Within MS2, cubic GaP (remark: without LO-TO splitting) is found to have a highest phonon wavenumber at q = 0 (without LO–TO splitting) of 374 cm⁻¹. In the lab, GaP (F-43m) shows a highest zone-centre phonon of 367.3 cm⁻¹ (zinc blende, 300 K, Raman scattering).
Within DFT-PBEsol, beta-tin Si [I41/amd, No. 141] is found to have an electronic DOS in a window of about ±0.2 eV centered on the Fermi energy of 0.352 states/eV per atom and an average electron speed at the Fermi level of 12.63 10⁵ m/s.
Within DFT-PBEsol, half-Heusler HfNiSi (-1.5% biaxial strain parallel to (001)) (remark: doubtful) is found to have a total (electronic + ionic) dielectric constant of 24.
Cs2PbGeCl6 [P4/mmm] was studied in DFT-PBE, where its me* equals 0.29 m_0.
tetragonal RbPb2I5 [I4/mcm, No. 140] (external pressure of 2 GPa) was studied in PBEsol+D3, where its me* equals 0.35 m_0.
Within DFT-PBE, a sheet of GeS (-1% biaxial strain in its plane) is found to have a mean nearest-neighbour distance of 2.425 Å, a thickness d from the bottommost to the topmost atom of 2.568 Å, a shortest bond length from S to its first coordination sphere of 2.425 Å and a maximum distance from S to its first-shell neighbors of 2.461 Å.
monoclinic Co3Bi2S2 [C2/m, No. 12] was studied in DFT-PBE, where its net magnetic moment μ equals 0.1 μB/atom.
LuO2 [P4/nmm] was studied in DFT-PBEsol, where its theoretical bandgap energy equals 0.0 eV.
Within DFT-PBEsol, tetragonal PbTiO3 is found to have an a-axis lattice constant of 3.875 Å, a crystal density of 7.998 g/cc, a mean nearest-neighbour distance of 1.999 Å and a maximum distance from Ti to its first-shell neighbors of 1.968 Å. Experimentally, it has a = 3.905, c = 4.152 Å (tetragonal, 298 K) and a density of 7.9 g/cm³ (single crystal).
Within MACE-MPA-0 (machine-learned potential), tetragonal PbCaZr2O6 [P4/mmm, No. 123] (remark: without LO-TO splitting) is found to have a highest phonon wavenumber at q = 0 (without LO–TO splitting) of 774 cm⁻¹.
monoclinic ordered Hf0.5Zr0.5O2 [Pc, No. 7] was studied in DFT-PBE, where its shortest bond length from Hf to its first coordination sphere equals 2.044 Å and its maximum distance from Hf to its first-shell neighbors equals 2.271 Å.
Within DFT (LDA), orthorhombic AlP3N4 [Imm2, No. 44] is found to have a theoretical bandgap energy of 0.0 eV.
Within DFT-r2SCAN, orthorhombic LiAlNb2O6 [Pmm2, No. 25] (external pressure of 8 GPa) is found to have an a-axis lattice constant of 2.922 Å, a b of 9.369 Å, a c of 3.949 Å, a crystal density of 4.850 g/cc, a mean nearest-neighbour distance of 1.839 Å and a shortest bond length from Li to its first coordination sphere of 2.152 Å.
Within PET-MAD-S 1.6 (machine-learned potential), trigonal Zr2Nb6C3N5 [P3m1, No. 156] is found to have a mean atomic volume of 12 Å^3/atom.
Within DFT (LDA), CdMn2SiO6 [P-3m1] (remark: not the ground state) is found to have a largest local spin magnetic moment μ_spin of 3.809 μB.
Within DFT-PBEsol, rock-salt BaS [Fm-3m] (+2% uniaxial strain along [110], other dimensions held) is found to have an elastic strain energy of 2.696 meV atom⁻¹ and a uniaxial stress σ (positive in tension) of 1.513 GPa.
Within PBE+D3(BJ), trigonal In3GaSe3S [P3m1, No. 156] (+1.6% uniaxial strain parallel to [11-20]) is found to have a hole eff. mass (directional harmonic avg.) of 0.119 m_0, an elastic strain energy of 1.293 meV atom⁻¹ and a uniaxial stress σ (positive in tension) of 0.955 GPa.
rhombohedral NiPd [R-3m, No. 166] was studied in EAM (force field), where its mean atomic volume equals 13 Å^3/atom.
GeHfO4 [P-6m2] was studied in HSE06@PBE, where its theoretical minimum vertical band gap equals 6.044 eV.
tetragonal Nb2Ti3N5 [I4/mmm, No. 139] was studied in DFT-r2SCAN, where its a-axis lattice constant equals 3.053 Å, its c equals 21.57 Å, its crystal density equals 6.596 g/cc, its mean nearest-neighbour distance equals 2.130 Å, its shortest bond length from N to its first coordination sphere equals 2.086 Å and its maximum distance from N to its first-shell neighbors equals 2.182 Å.
rhombohedral Sn3Si4C3Ge4 [R3m, No. 160] was studied in r²SCAN+rVV10, where its a-axis lattice constant equals 3.299 Å, its c equals 81.52 Å, its crystal density equals 5.155 g/cc and its mean nearest-neighbour distance equals 2.211 Å.
Within DFT-PBE, cubic CdPd [Pm-3m, No. 221] is found to have a formation energy per atom of -0.4 eV per atom.
Within HSE06@PBE, gray selenium (Se) is found to have a theoretical bandgap energy of 1.0 eV. In experiments on Se (P3221), the band gap is 1.8 eV (hexagonal selenium, quoted experimental value).
tetragonal ScOBiS2 [P4/nmm, No. 129] was studied in DFT-PBE (remark: doubtful: the k-points may have missed a band edge, or a crossing of bands), where its theoretical minimum vertical band gap equals 0.859 eV.